With r2SCAN, we obtain for BaAl₂Se₂Te₂ (Cccm) (under uniaxial strain of -1% in the [100] direction) a lattice constant a of 6.455 Å, a unit-cell parameter b of 11.94 Å, a c-axis lattice parameter of 11.95 Å, a density ρ of 4.361 g cm⁻³, an average nearest-neighbour interatomic distance of 2.622 Å and a shortest Ba–neighbor distance in the first coordination shell of 3.529 Å.
With HSE06+D3(BJ), we obtain for MgTl2S4 (R-3m) (on the lattice of MgTl2Se4) a softest optical mode frequency at q = 0 (negative if unstable) of 19.96 1/cm.
Calculations on ZrHf₂Ru₃ (P4/mmm) (constrained to the ZrTi₂Ru₃ lattice) with HSE06 yield a density of states within about 0.2 eV of the Fermi energy of 0.182 states/eV per atom.
Calculations on ZrAgCd2 (P4/mmm) with HSE06 yield a calculated energy gap of 0.00 eV.
With PBEsol, we obtain for ordered ZnSe₀.₇₅Te₀.₂₅ (I-42m) (remark: doubtful) a total (electronic + ionic) dielectric constant of 10.8.
With LDA, we obtain for GeBi₂Se₄ (R-3m) (pressurized to 1 GPa) (remark: without LO-TO splitting) a highest optical phonon frequency at Γ of 189 1/cm.
With GFN1-xTB (tight binding), we obtain for InGa₃Al₂P₆ (Pmm2) a Hill-averaged shear modulus G_H of 36.08 GPa, an E_VRH of 92.62 GPa, a polycrystalline Poisson's ratio ν (Hill average) of 0.283, a calculated Vickers hardness (empirical relation) of 5.449 GPa, a polycrystalline longitudinal elastic wave velocity v_l of 5.874 km s⁻¹ and a polycrystalline shear wave velocity of 3.229 km s⁻¹.
With HSE06, we obtain for TiNbCo₄Al₂ (Pmm2) (remark: doubtful: it includes the strain energy of another functional's geometry) a ΔH_f of 0.04 eV per atom.
Calculations on HfPtZn (Cmcm) with PBEsol yield a ΔH_f of -0.83 eV per atom.
With PBEsol+SOC, we obtain for MnFe₂Co₃ (P4/mmm) a density of states within about 0.2 eV of the Fermi energy of 0.434 states/eV per atom, a largest atomic spin magnetic moment of 3.146 Bohr magnetons and a maximum absolute local orbital moment of 0.072 Bohr magnetons.
Calculations on RbLiSnCl₆ (P312) with HSE06 yield a softest optical mode frequency at q = 0 (negative if unstable) of 46.80 1/cm.
Calculations on CoNiAgIr (Pmm2) (+1% strain along the [010] axis, no transverse cell relaxation) with SevenNet-l3i5 (machine-learned potential) yield a softest optical mode frequency at q = 0 (negative if unstable) of 66.08 1/cm.
With HSE03, we obtain for monoclinic ZrO₂ (P2₁/c) a calculated lowest direct band-gap energy E_dir of 4.981 eV. As measured, it has a smallest direct gap of 5.3 eV (monoclinic, electron energy loss spectroscopy).
Calculations on Au3Cu (Pm-3m) (+1.2% shear strain between [110] and [001]) with PBEsol (remark: doubtful: the k-mesh, or the interpolation on it, may be too coarse) yield a density of states within about 0.2 eV of the Fermi energy of 0.313 states/eV per atom and a mean Fermi speed of 8.290 10⁵ m/s.
Calculations on Sr₂Ta₂O₇ (C2/m) with PBEsol yield a bulk elastic modulus of 89 GPa.
With SCAN+rVV10, we obtain for Fr₂KLaI₆ (Fm-3m) a ΔH_f of -1.91 eV per atom.